DFT results

strontium yttrium magnesium selenide (Sr₃Y₃MgSe₈) (space group R3̄m) by r2SCAN+rVV10 -> formation energy from the elements -2.13 eV/atom
intermetallic ScNi₄Cu₈ (space group I4/mmm) by r²SCAN -> PDOS(EF) of scandium 3d orbitals per eV per atom of Sc 0.48, PDOS(EF) of nickel 3d orbitals per eV per atom of Ni 0.75, PDOS(EF) of copper 3d orbitals per eV per atom of Cu 0.12
Pb₂AsI (space group R3̄m) by r2SCAN+rVV10 -> interband threshold energy Eib 0.47 eV, αs (opaque sample) 51 %, visible light transmission (VLT) through a 10 nm film 16 %, hyperbolic spectral bandwidth Δ(ħω) 0.00 eV, average imaginary part of the interband relative permittivity (800–2500 nm) 4.2
Sc₆As₂Se₃S (space group C2/m) by r²SCAN -> bulk elastic modulus 90 GPa
Na₄BrCl₃ (space group Pm3̄m) by r²SCAN -> mean Bader basin volume V_Bader of Na 9.3 Å^3, mean Bader basin volume V_Bader of Br 39.8 Å^3, mean Bader basin volume V_Bader of Cl 36.1 Å^3
intermetallic Y₆Co₂Au (space group Immm) by r²SCAN -> maximum spin moment within an atomic sphere 1.09 μB
CsAgSnCl6 (space group P312) by r2SCAN+rVV10 -> number of 5p electrons per tin atom in filled states 1.7, number of 3p electrons per chlorine atom in filled states 5.5, barycentre of the filled part of the Cl 3p band referenced to the valence band edge Ev -2.55 eV
intermetallic MgHf₅Rh₆ (space group Immm) by r²SCAN -> mean Bader effective charge QB of Mg 1.58 e, mean Bader effective charge QB of Hf 1.65 e, mean Bader effective charge QB of Rh -1.64 e
scandium ruthenium rhodium silicide (ScRuRhSi₂) (space group I4̄m2) by r²SCAN -> bulk elastic modulus 177 GPa
TbCu4In (space group F-43m) by r²SCAN -> number of 5d electrons per terbium atom in filled states 2.5, terbium 5d band centre (filled states only, Fermi level at zero) -3.11 eV, number of 3d electrons per copper atom in filled states 9.7, copper 3d band centre (filled states only, Fermi level at zero) -3.19 eV, number of 5s electrons per indium atom in filled states 1.2, indium 5s band centre (filled states only, Fermi level at zero) -6.26 eV
NaCeC₂O₆ (space group Pmc2₁) by r2SCAN+U -> electron effective mass mn* (density of states) 16 m_0, 300 K effective density of conduction-band states NC 1.6e+21 per cm³, ΔE to next CB (same spin) 0.00 eV, ΔE from CBM to opposite-spin CBM 0.86 eV, DOS effective mass m*_DOS (holes) 27 m_0, effective density of states in the valence band at 300 K 3.4e+21 per cm³
barium aluminum nitride (Ba₃Al₂N₄) (space group C2/c) by r²SCAN -> hole effective mass perpendicular to the bc plane 1.1 m_0, hole effective mass along the c axis 1.9 m_0, hole mass along the b-axis 3.4 m_0
MnCaP₂O₇ (space group P2₁/c) by r2SCAN+U -> V/N 12.4 Å³ per atom [experimental value: MnCaP2O7 (P-1): volume = 11.81 Å³/atom (diffraction)]
Y₂CH₂ (space group P3̄m1) by r²SCAN -> ε′(633 nm) 5.5, imaginary part of the dielectric function at 633 nm 9.1
barium titanium iridium oxide (Ba₄TiIr₃O₁₂) (space group R3̄m) by r²SCAN -> rigidity modulus 54.1 GPa, elastic modulus 144 GPa, Poisson's ratio σ 0.33, D_calc 8.37 g/cm^3, bulk modulus under hydrostatic loading 141 GPa, universal anisotropy index A^U 0.54
Fe₅Hf₂SiB₂ (space group P4/mbm) by r²SCAN -> PDOS(EF) of hafnium 5d orbitals per eV per atom of Hf 0.20, PDOS(EF) of iron 3d orbitals per eV per atom of Fe 0.65, PDOS(EF) of silicon 3p orbitals per eV per atom of Si 0.055, PDOS(EF) of boron 2p orbitals per eV per atom of B 0.070
intermetallic Pd₆Au₅Zn (space group Cmmm) by r²SCAN -> worst-axis ρ0λ 15.0 ×10⁻¹⁶ Ω m²
intermetallic Co₂ZnGa (space group P4/mmm) by r²SCAN -> maximum spin moment within an atomic sphere 1.16 μB
sodium barium uranium sulfide (Na₂BaU₂S₇) (space group I4/mmm) by r2SCAN+rVV10 -> formation energy from the elements -1.69 eV/atom
strontium palladium antimonide (Sr₃Pd₄Sb₄) (space group Immm) by r2SCAN+rVV10 -> number of 4d electrons per palladium atom in filled states 9.5, palladium 4d band centre (filled states only, Fermi level at zero) -3.12 eV, number of 5s electrons per antimony atom in filled states 1.7, antimony 5s band centre (filled states only, Fermi level at zero) -9.76 eV, number of 5p electrons per antimony atom in filled states 3.9, antimony 5p band centre (filled states only, Fermi level at zero) -2.98 eV
thallium neptunium oxide (Tl₂Np₂O₇) (space group C2/m) by r2SCAN shifted to the HSE06 gap -> n (E ∥ b, λ = 589 nm) 2.09, RI at 589 nm (close to the ab-plane normal) 2.27, refractive index at 589 nm for light polarized at 10° to a 2.33
intermetallic YMn₆In₆ (space group Imm2) by r²SCAN -> mean Bader effective charge QB of Y 1.59 e, mean Bader effective charge QB of Mn 0.14 e, mean Bader effective charge QB of In -0.41 e
TlKSeO₃ (space group P3̄m1) by r²SCAN -> me* 0.74 m_0
zirconium titanium telluride (ZrTi₂Te₄) (space group C2/m) by r2SCAN+rVV10 -> N(EF) including spin-orbit coupling 0.46 per eV per atom
intermetallic SrAl₄ (space group I4/mmm) by r²SCAN -> CIELAB lightness 82, colour parameter a* 1, CIE 1976 b* coordinate -5, CIELAB chroma C* 5
CeTl₂As₂O₆ (space group C2/m) by r2SCAN+rVV10 -> mean Bader effective charge QB of Tl 0.73 e, mean Bader effective charge QB of Ce 2.45 e, mean Bader effective charge QB of As 1.72 e, mean Bader effective charge QB of O -1.22 e
Ba2InSbO (space group P21/m) by r2SCAN+rVV10 -> mean Bader effective charge QB of Ba 1.36 e, mean Bader effective charge QB of In 0.09 e, mean Bader effective charge QB of Sb -1.42 e, mean Bader effective charge QB of O -1.39 e
GdPSe2S2 (space group P-1) by r2SCAN+rVV10 -> number of 5d electrons per gadolinium atom in filled states 1.8, number of 4f electrons per gadolinium atom in filled states 7.1, barycentre of the filled part of the Gd 4f band referenced to the valence band edge Ev -4.52 eV, number of 3p electrons per phosphorus atom in filled states 2.9, number of 4p electrons per selenium atom in filled states 4.4, barycentre of the filled part of the Se 4p band referenced to the valence band edge Ev -2.00 eV
La2Au3Sb (space group Pmm2) by r²SCAN -> mean Bader effective charge QB of La 1.68 e, mean Bader effective charge QB of Au -0.92 e, mean Bader effective charge QB of Sb -0.60 e
ZrSc₃C₂Se₂ (space group P3m1) by r²SCAN -> CIELAB lightness 70, colour parameter a* 1, CIE 1976 b* coordinate 3, CIELAB chroma C* 4
magnesium zirconium antimonide (MgZrSb) (space group I4/mmm) by r²SCAN -> average imaginary part of the interband relative permittivity (800–2500 nm) 6.0
intermetallic ScZr₂Rh₅ (space group Pbam) by r²SCAN -> average imaginary part of the interband relative permittivity (800–2500 nm) 36